{"compound": "Cd₃MgS₂Se₂(112̄0) surface", "space_group": "R3m", "system": "film 10.5 angstroms in thickness", "method": "AM05", "conduction band minimum below the vacuum level [eV]": 3.85}
{"compound": "As₂Ga₅In₂Sb₅", "space_group": "Imm2", "system": "selenium dopant on an arsenic site, 1 out of 4", "method": "r2SCAN", "remark": "doubtful", "substitutional energy [eV]": 0.10}
{"compound": "Se₂Sn", "space_group": "Fdd2", "method": "PET-OMat-S+D3(BJ) (machine-learned potential)", "V/N [Å^3/atom]": 33.6, "observed": "Se2Sn (P-3m1): volume = 25.74 Å³/atom (diffraction)"}
{"compound": "GaI₄Na₃", "space_group": "I4/mmm", "system": "neutral sodium-on-gallium antisite, supercell size: 32 atoms, reference: pure elements", "method": "rVV10", "remark": "doubtful: it includes the strain energy of another functional's geometry", "E_f [eV]": -1.75}
{"compound": "Ba2Cd", "space_group": "I4/mmm", "system": "Al substituting for Cd, 1 in 9", "method": "rev-vdW-DF2", "remark": "doubtful: it includes the strain energy of another functional's geometry", "substitutional energy [eV]": 0.35}
{"compound": "SeTeW", "space_group": "Pmmn", "system": "neutral selenium-site vacancy, supercell size: 24 atoms, reference: pure elements", "method": "vdW-DF3-opt2", "remark": "doubtful: it includes the strain energy of another functional's geometry", "E_f [eV]": 3.10}
{"compound": "PbS₂(001) surface", "space_group": "Pa3̄", "system": "film 10.3 angstroms in thickness", "method": "PBEsol", "calculated bandgap energy [eV]": 0.83}
{"compound": "Bi₇La₃", "system": "(010) thin film, roughly 13 Å in thickness, outermost Bi sites occupied by Sn", "method": "PBEsol", "remark": "doubtful", "electronic density of states near the Fermi level (within about 0.2 eV) [states/eV per atom]": 0.699}